PZT 50/50 (Pb2ZrTiO6) (Amm2) | DFT-LDA | volume: 13.1 Å³ per atom
Pd3 Pt1 (R-3m) | DFT (PBEsol) | volume: 14.6 Å³ per atom
Al2 Li1 Na1 Se4 (C2221) | MACE-MPA-0 (machine-learned potential) | volume: 26.0 Å³ per atom
B4 V3 (Immm), +1% biaxial strain in the (010) plane | DFT (PBEsol) | volume: 8.5 Å³ per atom; vs measured: unstrained B4 V3 (Immm): volume 8.62 Å³/atom (295 K, diffraction)